DFT results

ZrSiC₂ in P3m1 by DFT-PBEsol => hole effective mass m_h* harmonically averaged over directions 0.734 m₀
Nb₂Mo₄IrPt in Pm by PET-OMAD-S (machine-learned potential) => bulk modulus 249 GPa
hexagonal perovskite cesium magnesium chloride, (0001)-plane biaxial strain: -1.5% by DFT-HSE06 => calculated band gap 6.57 eV; vs expt.: unstrained CsMgCl3 (P63/mmc): band gap = 8.5 eV
K₂SeBr₆ (potassium hexabromoselenate) in Fm-3m, external pressure of 2 GPa by HSE06@PBE => calculated lowest direct bandgap 2.872 eV
MgZnO₂ in C2/m by DFT-r2SCAN => m_e* 0.30 m₀
WTaTe₄ in P-6m2, +3% biaxial strain parallel to (0001), zero out-of-plane strain by DFT-PBEsol => electronic DOS in a window of about ±0.2 eV centered on the Fermi energy 0.511 states/eV per atom
CdMn₃Te₄ in P-3m1, external pressure of 6 GPa by DFT-PBE => lattice parameter a 4.011 Å, c lattice constant 12.86 Å, calculated density 7.298 g cm⁻³, average distance from each atom to its closest neighbor 2.797 Å, shortest bond length from Te to its first coordination sphere 2.764 Å, distance from Te to its farthest first-shell neighbor 2.956 Å
SrV₄O₈ in C2/m by PBE+U => net magnetization 0.15 Bohr magnetons per atom
CdSnGe₂O₇ in C2, uniaxial strain ε = -2% along [100] by DFT-r2SCAN => atomic volume 12.9 Å^3/atom
CuAu-ordered InGaSb2 in P-4m2 by DFT-r2SCAN => atomic volume 32.0 Å^3/atom
PdTi₃Ge₂Si₂ in Pm by DFT-PBEsol => E_form -0.44 eV per atom
Li₄AgFeO₄ in Aea2 by PBE+U => largest local spin magnetic moment μ_spin 4.190 μ_B
Ca₃Cu₂O₄Cl₂ in I4/mmm, uniaxial strain ε = -1.2% along [001] by PET-OMat-S (machine-learned potential) => atomic volume 14.7 Å^3/atom
LaB₃O₆ (lanthanum metaborate) in C2 by MACE-MPA-0 (machine-learned potential) => frequency of the lowest Γ-point optical mode (negative values denote imaginary frequencies) 77.60 cm⁻¹
cubic LaAlO3 in Pm-3m by HSE06@PBE => calculated band gap 5.18 eV; vs expt.: LaAlO3 (perovskite, R-3c): band gap = 5.6 eV
AuInSn₃ in Cc, ε = -1.5% along [001], all other strain components zero by RPBE => electronic DOS in a window of about ±0.2 eV centered on the Fermi energy 0.388 states/eV per atom
Cs₂PbSnCl₆ in P4/mmm by DFT-PBEsol => atomic volume 35.6 Å^3/atom
Mg₅Co₉Sb₇ in P-6 by DFT-PBEsol => calculated density 7.232 g cm⁻³, average distance from each atom to its closest neighbor 2.551 Å, lattice parameter a 10.01 Å, c lattice constant 3.982 Å, average distance from the Sb site to its 9 nearest neighbors 2.682 Å
fcc cobalt by DFT-PBE => net magnetization 1.70 Bohr magnetons per atom; vs expt.: saturation moment per atom = 1.7 μB (close-packed cubic)
Li₂SnF₆ (lithium hexafluorostannate) in P-31m by DFT-PBE => lattice parameter a 5.045 Å, c lattice constant 4.631 Å, calculated density 4.011 g cm⁻³, average distance from each atom to its closest neighbor 2.019 Å; vs expt.: a = 4.95, c = 4.56 Å (α, Li2ZrF6 type, low-temperature phase)
Ca₂Mg₄PBi₃ in Cm by HSE06@PBE => calculated lowest direct bandgap 1.067 eV
C15 MgZn₂ in Fd-3m by DFT-PBEsol => electronic DOS in a window of about ±0.2 eV centered on the Fermi energy 0.246 states/eV per atom
rutile tantalum dioxide by SevenNet-0 (machine-learned potential) => atomic volume 12.0 Å^3/atom; vs expt.: TaO2 (I41/a): volume = 11.31 Å³/atom (diffraction)
Hf₃TiO₈ in C222, (001)-plane biaxial strain: -1% by DFT-PBE => calculated lowest direct bandgap 2.974 eV